Computed values

Formula; Space group; Functional; Remark; Result; experiment
NaAu(IO3)4; P1; HSE06; -; calculated band gap 3.6 eV; band gap = 2.6 eV
Cs5AuBi2; R-3m; r²SCAN+rVV10; -; volume 46 Å³ per atom; -
AlNS2Cl6; Imm2; HSE06+D3; -; calculated band gap 2.6 eV; -
MgAg2In; Fm-3m; r2SCAN; -; resistivity at 300 K 6 μΩ cm; -
Ge2As2Se3S2; P-3m1; optB86b-vdW; -; density 5.07 g/cm³; -
Zr2Rh; I4/mmm; r²SCAN+rVV10, from the optical spectrum; -; plasma energy of the free electrons 4.12 eV; -
Li2TeCl6; Pnnm; HSE06; -; calculated least direct gap 3.36 eV; -
Li2GeO3; Cmc21; DD-r²SCANH with spin-orbit coupling; -; excess of the least direct gap over the band gap by DD-r2SCANH 0.03 eV; -
Li4Ru; I4/m; r2SCAN; -; "density 3.00 g/cm³; cohesive energy 2.18 eV/atom; states at Fermi level 0.448 per eV per atom"; -
Li2PdAu; Fm-3m; phonons alone in r²SCAN, at 300 K; -; mean free path of electrons at 300 K in r2SCAN 25.7 nm; -
CaPtP; Pmc21; r²SCAN+rVV10; -; calculated band gap 0.0 eV; -
KSbSe2; C2/c; HSE06; -; calculated least direct gap 1.87 eV; -
Cs2AgCl; P4/mmm; r2SCAN; -; energy of formation -1.1 eV per atom; -
Rb2MgSiO4; I-4; r2SCAN; -; net moment 0.0 μB per atom; -
Cs3LiAg2Te3; Pmmn; r²SCAN+rVV10; without LO-TO splitting; top optical phonon 279 cm⁻¹; -
Tb2CuO4; I4/mmm; PBEsol, harmonic; -; "lowest optical phonon at Γ (negative if imaginary) by PBEsol 104 cm⁻¹; highest phonon at Γ without the LO shift by PBEsol 585 cm⁻¹; lowest phonon among the waves that double the cell (negative if imaginary) by PBEsol -122 cm⁻¹; most imaginary phonon (negative, or 0 if there is none) by PBEsol -122 cm⁻¹; top of the phonon spectrum by PBEsol 612 cm⁻¹"; -